Calculated properties

| compound | space group | case | expt. | functional | remark | result |
|---|---|---|---|---|---|---|
| Al | Fm-3m, #225 | (311)-oriented surface, 3.6-Å-thick slab | bulk Al (Fm-3m): band gap = 0 eV (a metal, no gap) | LDA | - | calculated energy band gap 0.00 eV |
| InScO3 | P63/mmc | neutral Sc interstitial, 30-atom cell | - | PBE | - | largest displacement magnitude among host-lattice atoms 0.931 angstrom |
| ordered PbTe0.25S0.25Se0.5 | I4/mmm, #139 | - | - | PBEsol | - | lattice parameter along the a axis 6.158 angstrom; lattice parameter c 12.25 angstrom; crystallographic density Dx 8.199 g/cm3; ⟨dNN⟩ 2.998 angstrom; minimum atomic pair distance r_min 2.885 angstrom |
| GeSiW | I4mm, #107 | (100)-oriented surface, 4.9-Å-thick slab | - | PET-OMAD-S (machine-learned potential) | - | surface formation energy 2.30 J m⁻² |
| MgAg3 | - | (111) film, about 7 Å thick, with Pb for the outermost Mg | - | LDA | doubtful | density of electronic states g(E) within roughly 0.2 eV on either side of the Fermi level 0.345 states/eV per atom |
| ordered Zr0.5Ti0.5Si | Pmn21, #31 | (100)-oriented surface, 7.5-Å-thick slab | - | AM05 | - | work function 3.47 eV |
| SnGe | P63mc | (10-10) surface, 3.7 Å film, hydrogen-capped | - | PBE+D3 | - | calculated energy band gap 1.31 eV |
| 2H beta-GaSe | - | - | volume = 24.24 Å³/atom (diffraction) | rev-vdW-DF2 | - | volume 25.0 Å3/atom |
| CrSi | P213, #198 | (001)-oriented surface, 11.4-Å-thick slab | - | PET-OMat-S (machine-learned potential) | - | surface formation energy 2.16 J m⁻² |
| BiGaIn2O6 | R3, #146 | neutral vacant In site (Va_{In}) (site 1 of 2), supercell size: 30 atoms, reference: pure elements | - | LDA | doubtful: it includes the strain energy of another functional's geometry | ΔEf 6.16 eV |
| NbSe2 | P63/mmc, #194 | 2D sheet, number of layers: 1 | NbSe2 (P63/mmc): work function = 5.9 eV | PBE | - | work function 5.53 eV |
| NbO4Y | P2/c, #13 | W at the Nb position (W_{Nb}), 1/4 substitution | - | LDA | - | cell spin magnetic moment 1 Bohr magnetons; largest single-site spin moment (m_max) 0.667 Bohr magnetons |
| Bi2PbTe4 | R3m, #160 | neutral Cu at an interstitial site (Cu_{i}), 28-atom simulation cell | - | rev-vdW-DF2 | - | largest displacement magnitude among host-lattice atoms 0.302 angstrom |
| HfS4Sn | P21, #4 | - | - | PBEsol | - | lattice parameter along the a axis 6.266 angstrom; lattice constant b 6.056 angstrom; lattice parameter c 6.755 angstrom |
| Al6CuIrMo | Cm, #8 | Au at the Cu position (Au_{Cu}), 1/4 substitution | - | PET-MAD-S 1.6 (machine-learned potential) | doubtful: it relaxed to a cell whose proportions differ from the given one's by over 8% | substitution energy E_sub -1.21 eV |
| MgZnBr4 | C2/m | sheet, 1 layer | - | HSE06@PBE | - | valence band maximum below the vacuum level 7.98 eV |
| L10 PdPt | - | (101)-oriented surface, 11.2-Å-thick slab | - | PET-OMAD-S (machine-learned potential) | - | surface formation energy 1.62 J m⁻² |
| As3Ga4In2P3 | Cm, #8 | - | - | PET-OMAD-S (machine-learned potential) | - | bulk modulus 66 GPa |
| Ge6N15SeSi6 | R3, #146 | - | - | RPBE | doubtful | largest single-site spin moment (m_max) 0.024 Bohr magnetons |
| ordered Zn3Ga0.5Al1.5O6 | Cm, #8 | - | - | r2SCAN+D3(BJ)-ATM | doubtful: it includes the strain energy of another functional's geometry | E_f -2.19 eV/atom |
| Ga3AlO6 | R3 | Hg substituting for Ga (site 3 of 3), 1 in 12 | - | PBEsol | - | cell spin magnetic moment 1 Bohr magnetons; largest single-site spin moment (m_max) 0.168 Bohr magnetons |
| AsCuSiZr | P4/nmm, #129 | (100)-oriented surface, 7.3-Å-thick slab | - | RPBE | doubtful: it includes the strain energy of another functional's geometry | surface formation energy 1.48 J m⁻² |
| GaSeTeTl | R3m, #160 | 2D sheet, 2 monolayers | - | PBE+D3(BJ) | - | cleavage energy 0.43 J m⁻² |
| ordered PbS0.8Te0.2 | I4/m, #87 | (110)-oriented surface, 13.4-Å-thick slab | - | PBEsol | - | ⟨dNN⟩ 2.770 angstrom; extent of the slab's atomic coordinates along the surface normal 11.90 angstrom; minimum atomic pair distance r_min 2.668 angstrom |
| Bi2SSeTe | - | 2D sheet | - | LDA | doubtful | hole effective mass (harmonic mean over directions) 0.430 mₑ |
| BeTi | Imma, #74 | - | - | PBE | - | crystallographic density Dx 3.718 g/cm3; ⟨dNN⟩ 2.332 angstrom; lattice parameter along the a axis 2.880 angstrom; lattice constant b 4.119 angstrom; lattice parameter c 8.566 angstrom; average distance d_avg from Be to the 12 nearest atoms 2.611 angstrom |
| ZrTiC2 | P4/mmm | (110) surface, 4.5 Å film | - | PBE | - | surface formation energy 1.55 J m⁻² |
| Janus SSeSn | P3m1, #156 | 2D sheet, 3 monolayers | - | LDA | doubtful | E_vac − E_CBM 5.80 eV |
| ordered WSe0.5Te1.5 | Pm, #6 | neutral H at an interstitial site (H_{i}), 24-atom simulation cell | - | r2SCAN+D3(BJ) | - | density of electronic states g(E) within roughly 0.4 eV on either side of the Fermi level 0.258 states/eV per atom |
| rutile F2Mg | P42/mnm, #136 | O at the F position (O_{F}), 12.5% O-doped, under -2.4% (001) epitaxial strain | - | PBEsol | - | cell spin magnetic moment 1 Bohr magnetons; largest single-site spin moment (m_max) 0.712 Bohr magnetons |
| rhombohedral GaLaO3 | R-3c, #167 | - | GaLaO3 (orthorhombic perovskite, Pnma): band gap = 4.4 eV | RPBE | - | calculated energy band gap 3.44 eV |
| ZnPb | Pm-3m | (110) surface, 12.9 Å film | - | PBE | - | density of electronic states g(E) within roughly 0.2 eV on either side of the Fermi level 0.536 states/eV per atom |